HSE06 run on SrMgAs2O7 in P21/c finished: volume = 14 Å3/atom
r2SCAN run on Sm2Zr2O7 in Fd-3m finished: formation energy per atom = -3.8 eV/atom [expt.: formation enthalpy = -973 kcal/mol (298 K)]
HSE06 run on Sc7Hg2Te2 in Imm2 finished: calculated bandgap energy = 0.0 eV
r2SCAN+rVV10 for the defects, against the other code's G0W0 band edges run on 3R-GaSe finished: p-type doping limit above the G0W0 VBM = -0.26 eV, n-type doping limit below the G0W0 CBM = -0.28 eV
r2SCAN, against HSE06's band edges run on orthorhombic YF3, calcium incorporated on the yttrium sublattice (Ca_Y) finished: acceptor ionization energy = 2.19 eV, distance of the deepest charge transition level from the closer band edge = 2.19 eV, defect PL peak position = 5.40 eV, classical capture barrier = 2.73 eV
r2SCAN, against HSE06's band edges run on Ag2CuPO4 in P1, chromium incorporated on the copper sublattice (Cr_Cu) finished: donor ionization energy = 0.29 eV, distance of the deepest charge transition level from the closer band edge = 0.68 eV, defect PL peak position = 0.36 eV, classical capture barrier = 0.06 eV
r2SCAN run on cubic Y2O3 in Ia-3 finished: electron polaron level below the CBM = 1.62 eV, stabilization energy due to electron self-trapping = 0.40 eV, small electron polaron binding energy on a metal or metalloid site = 0.40 eV
r2SCAN run on W2Ga5 in P4/mbm finished: calculated bandgap energy = 0.0 eV
r2SCAN run on GaTi4N3 in P63/mmc, interstitial fluorine atom (F_i) finished: F–host binding energy for a single guest atom = 2.01 eV, volume change on inserting one F atom = 6.2 Å³, net cell magnetic moment change ΔM for one added F atom = 0.00 Bohr magnetons
r2SCAN+rVV10 run on LaMg4Ag2 in P42/mnm finished: formation energy per atom = -0.2 eV/atom
r2SCAN run on Bi2NiO6 in P42/mnm finished: formation energy per atom = -1.0 eV/atom
r2SCANh run on HfV2O6 in Pbcn finished: volume = 10 Å3/atom
r2SCAN run on W15FeB16 in C2 finished: D_calc = 15.11 g cm⁻³, decomposition energy ΔEd (compound minus competing phases) = 25 meV atom⁻¹, cohesive energy per atom = 7.33 eV/atom, DOS at the Fermi level = 0.35 per eV per atom
r2SCAN run on NbMn2Pd9 in P4/mmm finished: largest atomic magnetic moment = 4.19 Bohr magnetons, E(lowest non-FM order) − E(FM) = -5 meV per magnetic atom
r2SCAN+U run on Mg2Mn3O8 in P63mc finished: magnetic moment = 0.7 μ_B/atom
PBEsol run on Y2SbS in Pnma finished: shear elastic modulus = 45 GPa, elastic modulus (E) = 113 GPa
r2SCAN+D4 run on Hf2Se3S3 in Pm finished: volume = 23 Å3/atom
r2SCAN run on SrCu2Zn3 in Cmcm finished: rms group velocity of electrons at the Fermi energy = 6.03 10⁵ m/s, Drude plasma frequency for E ∥ a = 4.20 eV, b-axis plasma energy ħω_p = 4.93 eV, ωp,c = 4.41 eV
HSE06 run on Ba4Mn3O10 in Cmce finished: calculated bandgap energy = 3.8 eV
r2SCAN run on SrCuScS3 in Cmcm finished: volume = 20 Å3/atom
r2SCAN run on mullite-type Bi2Fe2Al2O9 finished: volume = 13 Å3/atom
HSE06 run on Tm2GeI2 in R-3m (remark: 4f levels left out) finished: calculated Eg (direct) = 1.04 eV
HSE06+D3 run on Rb2SnTeSe2 in C2/m finished: calculated bandgap energy = 2.2 eV
RPBE run on chalcopyrite CuGaTe2 in I-42d, compare: mixture finished: GGA-RPBE atomic volume = 29.36 Å3/atom, ΔEf (RPBE) = -0.294 eV/atom [expt.: formation enthalpy = -168.2 kJ/mol]
r2SCAN run on V5Si4(0 1 0) surface in Pnma finished: work function = 4.9 eV
r2SCAN run on FeCo4Al3 in P4/mmm finished: spin polarization P of the electric current (P < 0 for minority spin) = 55 %, smallest unscreened plasma frequency for any polarisation direction = 3.66 eV, max. eigenvalue of the ωp tensor = 3.92 eV, ρλ product = 18.8 10⁻¹⁶ Ω m², ρλ along the best axis = 18.1 10⁻¹⁶ Ω m², resistivity–mean free path product along the least favorable axis = 20.5 10⁻¹⁶ Ω m²
r2SCAN run on Li2PdAl in F-43m finished: volume = 14 Å3/atom [expt.: volume = 13.72 Å³/atom (diffraction)]
r2SCAN run on V5Si3N(11-22) surface in P63/mcm finished: work function = 4.4 eV
a fit to the RPA's screening (on r2SCAN's bands) run on HgGa2Se3 in P21/m finished: screening parameter μ = 1.13 Å⁻¹
HSE06 run on Rb2TiTeO6 in Fm-3m finished: calculated bandgap energy = 2.7 eV
r2SCAN run on Gd2Mo3O12 in P-421m, interstitial magnesium atom (Mg_i) finished: Mg–host binding energy for a single guest atom = 0.34 eV, insertion voltage for a single Mg atom = 0.17 V, volume change on inserting one Mg atom = -27.3 Å³, net cell magnetic moment change ΔM for one added Mg atom = 0.00 Bohr magnetons
r2SCAN run on FePt15Se16 in Fmm2 finished: calculated bandgap energy = 0.3 eV